Calculated properties

Within HSE12s, Cs$_2$RbKF$_4$ (P2/m) (remark: without LO-TO splitting) is found to have a highest optical phonon frequency at Γ of 247 cm⁻¹.
Rh3P3I5F (P31m) was studied in r2SCAN+D3(BJ)-ATM+SOC, where its average volume per atom equals 25 Å³/atom.
1T-GeS$_2$ was studied in PET-MAD-S 1.6+D3(BJ) (machine-learned potential), where its E − E(I-42d) equals 107.0 meV per atom.
BaC$_2$ (C2/c) was studied in WC, where its calculated minimum direct band gap equals 2.200 eV.
NiYScSiO6 (R3) was studied in DFT (LDA) (remark: doubtful: it includes the strain energy of another functional's geometry), where its mixing energy relative to NiY$_2$SiO$_6$ and NiSc$_2$SiO$_6$ in the R-3 structure equals 6.137 meV per atom.
Ba$_3$PtO$_4$ (I4/mmm) was studied in HISS (remark: doubtful), where its hole effective mass m$_h$* harmonically averaged over directions equals 2.682 m0.
LaYCu$_2$O$_4$ (P-3m1) was studied in DFT-r2SCAN, where its static k value equals 12.
Ge$_3$Ga$_3$Sb$_3$Se$_2$S (P31m) was studied in r2SCAN+D3(BJ)-ATM, where its formation enthalpy equals -0.3 eV/atom.
Ba$_4$BiTeSBr (I-4m2) was studied in DFT-PBEsol, where its hole effective mass m$_h$* harmonically averaged over directions equals 0.324 m0.
Within DFT-PBEsol, Sn$_2$OFI (Cmme) is found to have a static k value of 66.
Within DFT (LDA), MgYPdAu (F-43m) (remark: without LO-TO splitting) is found to have a highest optical phonon frequency at Γ of 231 cm⁻¹.
Within DFT (LDA), MgIn$_2$Te$_4$ (P-42m) is found to have a conduction-band effective mass of 0.12 m0.
Within SevenNet-0 (machine-learned potential), rutile-type CaBr2 (P42/mnm) is found to have an average volume per atom of 35 Å³/atom. When CaBr2 (Pnnm) is measured, the volume is 32.74 Å³/atom (diffraction).
CaSeS (Cmcm) was studied in rev-vdW-DF2, where its mean density of states in a window of roughly ±0.2 eV centred on E$_F$ equals 0.043 states/eV per atom.
InGaTe$_2$ (P4/mmm) (at p = 1.5 GPa) was studied in DFT-r2SCAN, where its room-temperature resistivity equals 27 μΩ-cm.
Sr4SnTe5 (I4/mmm) was studied in WC, where its average volume per atom equals 35 Å³/atom.